Calculated properties

When Ti₂TaW₃ (space group P3m1) (+1.6% biaxial strain in the (0001) plane) is calculated with DFT-r2SCAN, the atomic volume is 17 Å³ per atom.
We ran Stillinger-Weber (force field) on ordered HgTe₀.₇₅Se₀.₂₅ (space group P-43m) (+1.6% uniaxial strain along [110], other dimensions held) and found that its ΔE vs. the undeformed cell is 1.695 meV/atom and its uniaxial stress σ (positive in tension) is 1.019 GPa.
We ran DFT-PBEsol on ordered Ge₀.₅Si₀.₅O₂ (space group P2₁/c) and found that its conduction-band effective mass is 0.36 m₀.
We ran SevenNet-0 (machine-learned potential) on Sr₂TiBiO₆ (space group P4/mmm) and found that its stiffness matrix element C44 is 55.23 GPa.
We ran DFT-PBE on ordered Hf₀.₅Zr₀.₅SiO₄ (space group I-4m2) and found that its B0 is 209 GPa.
We ran PET-OMAD-S (machine-learned potential) on θ-alumina (-0.5% uniaxial strain along [010]) and found that its ΔE vs. the undeformed cell is 0.256 meV/atom and its uniaxial stress σ (positive in tension) is -1.762 GPa.
When ZrWO5 (space group Pmn21) is calculated with DFT-PBE, the theoretical minimum direct band gap is 1.501 eV.
When ScGe2SbTe5 (space group P3m1) is calculated with DFT (LDA), the ΔHf is -0.4 eV atom⁻¹.
In experiments on KFeF3 (perovskite, Pm-3m), the ordered moment is 4.4 μB (for Fe, neutron diffraction). When potassium iron(II) fluoride (KFeF₃) (space group I4/mcm) is calculated with vdW-DF-C09, the density of states N(E) averaged over approximately EF ± 0.2 eV is 0.810 states/eV per atom, the spin polarisation in the vicinity of the Fermi level is -100 % and the maximum local spin moment is 3.645 Bohr magnetons.
We ran PET-OMAD-S (machine-learned potential) on zinc-blende potassium chloride and found that its relative energy (rocksalt phase = 0) is 113.9 meV/atom.
We ran DFT-PBEsol on CaCoNiP2 (space group I-4m2) (+2.4% uniaxial strain along [001]) and found that its average Poisson strain is -0.564 %.
When C14 TiFe₂ (-4.5% biaxial strain in the (0001) plane, other dimensions held) is calculated with AM05, the net magnetic moment μ is 0.2 μB per atom.
We ran DFT-PBE on a sheet of MoO2Br2 (-0.5% biaxial strain in its plane) and found that its ΔE vs. the undeformed cell is 0.403 meV/atom and its mean in-plane 2D stress (positive = tensile) is -0.302 N/m.
When In7N2P3As2 (space group Cm) (-1.5% biaxial strain in the (010) plane) is calculated with DFT-PBEsol, the lattice parameter a is 13.07 angstrom, the lattice constant b is 4.065 angstrom, the lattice parameter c is 11.76 angstrom, the crystal density is 5.732 g/cc, the nearest-neighbor distance averaged over all atoms is 2.371 angstrom and the minimum first-shell distance around As is 2.571 angstrom.
We ran SevenNet-l3i5 (machine-learned potential) on TiPt (space group Pm-3m) (on the lattice of TiFe) (remark: without LO-TO splitting) and found that its maximum zone-center phonon frequency (no LO-TO splitting) is 244 cm-1.
When Na₂Hf₃Cl₈ (space group R3m) is calculated with PET-MAD-S 1.6 (machine-learned potential), the B0 is 36 GPa.
We ran DFT-PBE on alpha-lithium oxide (-1% biaxial strain in the (111) plane) and found that its lowest zone-center optical phonon frequency (negative if imaginary) is 419.5 cm-1.
Experiment gives ZnS (P63mc) a band gap of 3.83 eV (8H). We ran HSE06@PBE on 8H-zinc sulfide (space group P6₃mc) and found that its theoretical Eg is 3.2 eV.
Experiment gives NiFe (P4/mmm) a volume of 11.49 Å³/atom (diffraction). When L10 NiFe (space group P4/mmm) is calculated with CHGNet 0.3.0 (machine-learned potential), the atomic volume is 11 Å³ per atom.
We ran WC on AlInAu2Sb4 (space group P222) (on the lattice of AlInGa2Sb4) and found that its density of states N(E) averaged over approximately EF ± 0.2 eV is 0.517 states/eV per atom.
When Ti4In2NO (space group P-3m1) is calculated with DFT-PBEsol, the ΔHf is -1.3 eV atom⁻¹.
We ran HSE06@PBE on HfSiC2 (space group P63mc) (+3% uniaxial strain along [11-20], other dimensions held) and found that its theoretical Eg is 2.0 eV.
When ordered Ga₀.₇₅Al₀.₂₅N (space group P3m1) (-1% uniaxial strain along [0001]) is calculated with DFT-PBEsol, the atomic volume is 11 Å³ per atom.
When Mg6CdZnO8 (space group P4/mmm) is calculated with GLLB-SC, the theoretical minimum direct band gap is 4.864 eV.